Q: What does r²SCAN+SOC give for rhombohedral Cl<sub>6</sub>GeK<sub>2</sub>Zn (R3)?
A: The volume is 31.8 Å³ per atom.

Q: What does DFT (PBEsol) give for MoWTi2Si2Ge6 (C2)?
A: The volume is 14.8 Å³ per atom.

Q: What does HSE06 hybrid DFT give for AgAlS2 (P42/m)?
A: The volume is 30.9 Å³ per atom.
Experiment gives AgAlS2 (P3m1) a volume of 18.14 Å³/atom (diffraction).

Q: What does LDA+SOC give for tetragonal FHg (I4/mmm) (at 8 GPa)?
A: The volume is 15.1 Å³ per atom.
Measurements on FHg (I4/mmm) at ambient pressure find a volume of 18.25 Å³/atom (diffraction).

Q: What does r2SCAN meta-GGA give for Ga3AlSb4 (Amm2) (+1.2% uniaxial strain along [001])?
A: The volume is 29.1 Å³ per atom.

Q: What does MEAM (force field) give for tetragonal CoPt<sub>8</sub> (I4/mmm)?
A: The volume is 14.7 Å³ per atom.

Q: What does MS0 give for monoclinic HfO<sub>4</sub>ScTi<sub>2</sub> (P2/m)?
A: The volume is 10.6 Å³ per atom.

Q: What does OFR2 give for cubic Be<sub>4</sub>OTe<sub>3</sub> (P-43m)?
A: The volume is 17.6 Å³ per atom.

Task: estimate the r2SCAN meta-GGA result for hexagonal AlGaIn₂O₆ (P6̄m2) (at a pressure of 5 GPa).
Answer: volume 11.0 Å³ per atom

Q: What does PET-OMAD-S (machine-learned potential) give for orthorhombic AlMg (Cmcm)?
A: The volume is 19.2 Å³ per atom.

Task: estimate the r2SCAN meta-GGA result for MgTlO6Cl (P312).
Answer: volume 10.9 Å³ per atom

Q: What does HSE06 hybrid DFT give for orthorhombic Ga<sub>5</sub>P<sub>3</sub>Se<sub>3</sub> (Pmm2)?
A: The volume is 22.5 Å³ per atom.